DFT results

In the lab, unstrained MgSiAs2 (I-42d) shows an optical gap of 1.83 eV (at an unstated temperature). Calculations on chalcopyrite magnesium silicon arsenide (ε_biax = -3% in the (110) plane, all other strains zero) with PBEsol yield a computed minimum vertical band gap of 0.844 eV.